Calculated properties

Compound & Symmetry & Case & Functional & Remark & Result & observed \\
\hline
Nb$_{9}$AsO$_{25}$ & P4/n & - & PBEsol & - & average volume per atom 13.5 Å3/atom & - \\
Ni$_{12}$Rh$_{3}$Ir & Imm2 & - & PBEsol & - & D(E) averaged from about 0.4 eV below to about 0.4 eV above E$_{F}$ 1.454 states/eV per atom; spin polarization near the Fermi level -45.80 %; max. atomic spin moment m$_{s}$ 0.882 Bohr magnetons & - \\
C14 TiCr2 & P63/mmc & -0.75% biaxial strain in the (10-10) plane & CHGNet 0.3.0 (machine-learned potential) & - & E(ε) − E(0) 0.952 meV atom⁻¹; avg. in-plane stress (+ = tension) -1.442 GPa & - \\
BiSn$_{4}$Ca$_{2}$Sb$_{3}$ & Pm & under 4 GPa & r2SCAN & doubtful & D(E) averaged from about 0.2 eV below to about 0.2 eV above E$_{F}$ 0.337 states/eV per atom & - \\
Co$_{2}$ZrEr & Fm$\bar{3}$m & (110) plane strained biaxially by -3% & PBEsol & - & magnetic moment per atom 0.89 μ_B/atom & - \\
NiCsF$_{3}$ & Pm$\bar{3}$m & - & AM05+U & - & directionally averaged hole effective mass (harmonic mean) 1.518 m_0; max. atomic spin moment m$_{s}$ 1.840 Bohr magnetons & NiCsF3 (P63/mmc): ordered moment = 2.26 μB (for Ni, neutron diffraction) \\
BiVF6 & Fm-3m & - & r2SCAN & - & spin polarization near the Fermi level 100 %; max. atomic spin moment m$_{s}$ 1.882 Bohr magnetons & - \\
Fe2PtNi5 & Cmmm & - & PBEsol & - & average volume per atom 11.3 Å3/atom & - \\
Ti$_{3}$Sc$_{2}$N$_{4}$ & P$\bar{3}$m1 & - & SevenNet-0 (machine-learned potential) & - & elastic constant C$_{44}$ 71.91 GPa; Hill-averaged Poisson ratio 0.263; longitudinal wave speed c$_{L}$ in a polycrystal 7.444 km s⁻¹; S-wave velocity of the polycrystalline material 4.222 km s⁻¹; Θ$_{D}$ (elastic) 620.7 K & - \\
AlB$_{4}$As$_{5}$ & Imm2 & - & PBEsol & doubtful & directionally averaged hole effective mass (harmonic mean) 0.275 m_0 & - \\
Al$_{10}$WTa & P312 & - & EAM (force field) & - & elastic constant C$_{44}$ 13.78 GPa; Hill-averaged Poisson ratio 0.375; longitudinal wave speed c$_{L}$ in a polycrystal 4.270 km s⁻¹; S-wave velocity of the polycrystalline material 1.907 km s⁻¹; Θ$_{D}$ (elastic) 249.9 K & - \\
Hf$_{2}$NaCl$_{6}$ & P$\bar{3}$1m & - & PBEsol & - & lowest optical phonon frequency at Γ (imaginary shown as negative) -113.0 cm-1 & - \\